DFT results

Within r2SCAN+U, Na₂PuO₃ (space group #15) is found to have a cell volume per atom of 14.0 Å3/atom.
Within r2SCAN meta-GGA, La₃NiAl₃Ge₂ (space group #189) is found to have a cell volume per atom of 22.3 Å3/atom.
Within r2SCAN meta-GGA, Rh4PtGa5 (space group P4/mmm) is found to have a cell volume per atom of 13.8 Å3/atom.
Sc₃Rh₂IrSn₃ (space group #189) was studied in r2SCAN meta-GGA, where its cell volume per atom equals 18.9 Å3/atom.
Within r2SCAN meta-GGA, K4IO5 (space group I4) is found to have a cell volume per atom of 17.9 Å3/atom.
KAmPO₄ (space group #62) was studied in r2SCAN meta-GGA, where its cell volume per atom equals 14.2 Å3/atom.
TaNiB (space group #63) was studied in r2SCAN meta-GGA, where its cell volume per atom equals 11.0 Å3/atom.
Within r2SCAN+U, FePdO₄ (space group #109) is found to have a cell volume per atom of 10.3 Å3/atom.
Within r2SCAN meta-GGA, NdRe₂ (space group #194) is found to have a cell volume per atom of 19.4 Å3/atom.
CuGa₂S₄ (space group #111) was studied in r2SCAN meta-GGA, where its cell volume per atom equals 20.3 Å3/atom.
Within r2SCAN meta-GGA, Nb₅GaSi₂ (space group #140) is found to have a cell volume per atom of 16.4 Å3/atom.
RbTl₄I₅ (space group #71) was studied in r2SCAN+rVV10, where its cell volume per atom equals 43.3 Å3/atom.
Within r2SCAN+U, PaPu₂F₁₁ (space group #72) is found to have a cell volume per atom of 18.1 Å3/atom.
Within r2SCAN meta-GGA, VPt₆Sn (space group #123) is found to have a cell volume per atom of 15.6 Å3/atom.
Within r2SCAN+rVV10, Rb₄GeSe₄ (space group #137) is found to have a cell volume per atom of 35.6 Å3/atom.
Within r2SCAN+U, SrNpHfO6 (space group P-31c) is found to have a cell volume per atom of 15.6 Å3/atom.
Sr2Pd6SiSb (space group C2/m) was studied in r2SCAN meta-GGA, where its cell volume per atom equals 21.6 Å3/atom.
CdRhIO₆ (space group #163) was studied in r2SCAN meta-GGA, where its cell volume per atom equals 12.4 Å3/atom.
MnIr₃Al₂ (space group #164) was studied in r2SCAN meta-GGA, where its cell volume per atom equals 13.6 Å3/atom.
Within r2SCAN meta-GGA, V2MnPd6 (space group C2/m) is found to have a cell volume per atom of 14.7 Å3/atom.
Pb₂YTaO₆ (space group #12) was studied in r2SCAN meta-GGA, where its cell volume per atom equals 14.4 Å3/atom.
Ce₂US₅ (space group #62) was studied in r2SCAN meta-GGA, where its cell volume per atom equals 23.1 Å3/atom.
Within r2SCAN meta-GGA, V₂Pd₃Pt (space group #25) is found to have a cell volume per atom of 14.4 Å3/atom.
Within r2SCAN meta-GGA, Cu2AuZn2 (space group C2/m) is found to have a cell volume per atom of 13.6 Å3/atom.
In experiments on Rb3PbCl5 (Pnma), the volume is 31.65 Å³/atom (diffraction). Rb3PbCl5 (space group Pnma) was studied in r2SCAN+rVV10, where its cell volume per atom equals 30.8 Å3/atom.
Within r2SCAN meta-GGA, CaLaPdPt (space group #216) is found to have a cell volume per atom of 22.9 Å3/atom.
Within r2SCAN meta-GGA, Ba3Sr2Au3 (space group Cm) is found to have a cell volume per atom of 45.3 Å3/atom.
Ag₅Au₃ (space group #65) was studied in r2SCAN meta-GGA, where its cell volume per atom equals 17.4 Å3/atom.
Within r2SCAN+U, NaBaCrF₆ (space group #149) is found to have a cell volume per atom of 16.1 Å3/atom.
Na₄LiV₃O₈ (space group #12) was studied in r2SCAN+U, where its cell volume per atom equals 10.1 Å3/atom.
Within r2SCAN+rVV10, CsNaAg₂Se₂ (space group #164) is found to have a cell volume per atom of 26.1 Å3/atom.
FeRhAs₄ (space group #10) was studied in r2SCAN meta-GGA, where its cell volume per atom equals 16.3 Å3/atom.